First-principles data

formula, space group, system, theory, remark, result, measured
Lu2ScGa9, #164, -, PET-MAD-S 1.6 (machine-learned potential), -, C44 53.08 GPa; VRH Poisson's ratio 0.208; longitudinal sound speed in the polycrystalline material 4.232 km s⁻¹; isotropic aggregate V_S 2.570 km s⁻¹; Debye temperature (elastic) 324.8 K, -
MgCdGa4O8, F-43m, -1% biaxial strain in the (001) plane, PBE, -, "lowest zone-centre optic mode frequency (negative when imaginary) 123.1 cm-1; relative permittivity ε_r (electronic contribution, averaged over directions) 4.115; static refractive index n(0) averaged over directions 2.029; birefringence n_∥ − n_⊥ relative to the optic axis 0.006", -
GeTe, -, ultrathin sheet, PET-MAD-S 1.6 (machine-learned potential), -, lowest zone-centre optic mode frequency (negative when imaginary) 59.45 cm-1, -
NiHgAsBr, P3m1, -, PBE, -, ρ 7.180 g/cm^3; nearest-neighbor distance averaged over all atoms 2.400 Å; a 3.733 Å; cell parameter along the c axis 7.935 Å; average Ni-site bond length (4 nearest neighbors) 2.321 Å, -
MgCdZn2O4, P3m1, -0.75% biaxial strain in the (0001) plane, PBE+D3(BJ), -, directional harmonic mean hole mass ⟨1/m_h*⟩⁻¹ 0.590 m₀, -
MnNiTi2O6, #146, +3.38% [11-20]/[0001] shear strain, mBJ, -, net spin moment 0.3 μ_B/atom, -
Hf5CN4, #166, -, MACE-MPA-0 (machine-learned potential), -, B_0 274 GPa, -
RhAuPb4, #97, biaxially strained by +2% in the (001) plane, LDA, -, volume 23 Å^3/atom, -
Ni2AuBi, Fm-3m, -, BLYP, -, theoretical band gap E_g 0.0 eV, -
HfGeO4, #115, -, revPBE, doubtful, directional harmonic mean hole mass ⟨1/m_h*⟩⁻¹ 1.798 m₀, -
MoS2, -, "ultrathin sheet, in-plane strain: +0.8%, biaxial", PBEsol, -, lowest zone-centre optic mode frequency (negative when imaginary) 282.8 cm-1, -
ZrTiO4, Pmn21, "+1.6% biaxial strain in the (010) plane, other dimensions held", PBEsol, -, theoretical minimum direct energy gap 3.273 eV, "unstrained ZrTiO4 (alloy, Pbcn): band gap 3.65 eV (diffuse reflectance at room temperature)"
W3MoO12, #123, -, PBE, doubtful: the gap is so narrow that the bands may be inverted, directional harmonic mean hole mass ⟨1/m_h*⟩⁻¹ 1.693 m₀, -
Hf3Ti5N8, #47, -0.8% uniaxial deformation along [100], PET-OMAD-S (machine-learned potential), -, E(ε) − E(0) 1.141 meV/atom; uniaxial stress σ (positive in tension) -4.561 GPa, -
GeSi3, #156, at a pressure of 2 GPa, GFN1-xTB (tight binding), without LO-TO splitting, highest optical phonon frequency at Γ 464 cm-1, "Si0.75Ge0.25 (diamond-type random alloy, Fd-3m): highest zone-centre phonon 502 cm⁻¹ (film, 300 K, Raman scattering)"
ZrSi5N8, #6, at the lattice parameters of GeSi5N8, HSE06@PBE, -, theoretical band gap E_g 4.4 eV, -
RuO4, P-43n, at 1 GPa, r²SCAN+rVV10, -, volume 13 Å^3/atom, -
In, I4/mmm, -, PBEsol, -, C13 42.88 GPa; C33 48.29 GPa; C44 12.64 GPa; VRH Poisson's ratio 0.450; longitudinal sound speed in the polycrystalline material 2.572 km s⁻¹; isotropic aggregate V_S 0.773 km s⁻¹, "C13 41.2 GPa (tetragonal, single crystal), C33 44.4 GPa (single crystal, 293 K), C44 6.51 GPa (single crystal, 300 K), Poisson's ratio 0.46 (face-centered tetragonal), longitudinal speed of sound 2.56 km/s (polycrystal, 293 K), transverse speed of sound 0.91 km/s"
Mg3P2, #224, -, r²SCAN, -, volume 21 Å^3/atom, volume 20.75 Å³/atom (diffraction)
MnCrP8, #5, -, PET-OMat-S (machine-learned potential), without LO-TO splitting, highest optical phonon frequency at Γ 513 cm-1, -
GaY2BN4, #8, -, PBE, -, average Y-site bond length (4 nearest neighbors) 2.274 Å, -
B2 YZn, Pm-3m, at 2 GPa, r²SCAN, -, electronic density of states near the Fermi level (within about 0.2 eV) 0.910 states/eV per atom; mean magnitude of the group velocity on the Fermi surface 3.772 10⁵ m/s, -
RuNi2Si6, #139, -, PBEsol, -, ρ 5.233 g/cm^3; nearest-neighbor distance averaged over all atoms 2.352 Å; a 3.840 Å; cell parameter along the c axis 16.65 Å; average Ni-site bond length (8 nearest neighbors) 2.343 Å, -
NaSrLaTeO6, #216, -, PBE, doubtful, directional harmonic mean hole mass ⟨1/m_h*⟩⁻¹ 1.319 m₀, -
ZrMoN2, #187, biaxially strained by -1% in the (0001) plane, PBEsol, -, electronic density of states near the Fermi level (within about 0.2 eV) 0.442 states/eV per atom; mean magnitude of the group velocity on the Fermi surface 2.652 10⁵ m/s; E(ε) − E(0) 2.686 meV/atom; half-trace of the in-plane stress tensor (compression negative) -4.537 GPa, -
Mo7W, #229, "ε = -3% along [001], all other strain components zero", r²SCAN+rVV10, -, theoretical band gap E_g 0.0 eV, -
V3Pb, #194, biaxially strained by -0.5% in the (0001) plane, PET-OMat-S (machine-learned potential), -, E(ε) − E(0) 0.489 meV/atom; half-trace of the in-plane stress tensor (compression negative) -0.961 GPa, -
Ni2CrGa3O8, #1, -, PBE+U, -, enthalpy of formation -2.0 eV per atom, -
demicheleite-(Br) (BiSBr), -, -, GLLB-SC, -, CBM effective mass 0.47 m₀, -
CaSnO2, #51, -, PBEsol, -, CBM effective mass 0.24 m₀, -
MgCdCu2O4, #6, "Pm configuration, 62% heteroatomic pairs", PBE+D3, -, largest atomic spin magnetic moment 0.577 Bohr magnetons, -
MgZnO2, #156, -, PET-OMAD-S+D3(BJ) (machine-learned potential), -, volume 12 Å^3/atom, -